First-principles data

rSCAN run on RuNbO4 in No. 65 finished: magnetic moment = 0.20 μ_B/atom
PBE run on Ge2Bi2Te5 in Cm finished: formation energy from the elements = -0.11 eV per atom; vs experimental value: Ge2Bi2Te5 (P-3m1): formation enthalpy -210 kJ/mol (powder, 298 K, EMF of concentration cells)
SevenNet-l3i5 (machine-learned potential) run on Fe3Co3Ga2 in No. 166 (remark: not the ground state) finished: volume = 11.8 Å3/atom
PBE run on Ti4CN3 in No. 65, +2.4% uniaxial strain along [001] finished: volume = 9.9 Å3/atom
r2SCAN run on NbSiC2 in No. 186 (remark: without LO-TO splitting) finished: maximum zone-center phonon frequency (no LO-TO splitting) = 715 cm-1
r2SCAN run on tetragonal Cu2S, -0.5% uniaxial strain along [110] finished: average Poisson strain = 0.203 %
PBE run on ordered BaTiSe1.5Te1.5 in No. 187, at 2 GPa finished: length of lattice vector a = 7.282 angstrom, unit-cell edge length c = 6.169 angstrom, density ρ = 5.805 g cm⁻³, avg. NN distance rNN = 2.837 angstrom, mean distance between the titanium site and the 7 closest atoms = 2.691 angstrom
PBEsol run on Th2SbN2 in No. 139, -3% biaxial strain in the (001) plane, other dimensions held finished: lowest zone-centre optic mode frequency (negative when imaginary) = 84.92 cm-1
SevenNet-l3i5 (machine-learned potential) run on ZrSO5 in No. 62 (remark: without LO-TO splitting) finished: maximum zone-center phonon frequency (no LO-TO splitting) = 1166 cm-1
PBE run on SnSi5C6 in Cm, -2% biaxial strain in the (001) plane finished: volume = 10.9 Å3/atom
LDA run on CsCl-type RuSi finished: volume = 12.2 Å3/atom
PBE run on PbCdSSe in No. 160 finished: average electron effective mass = 0.22 m0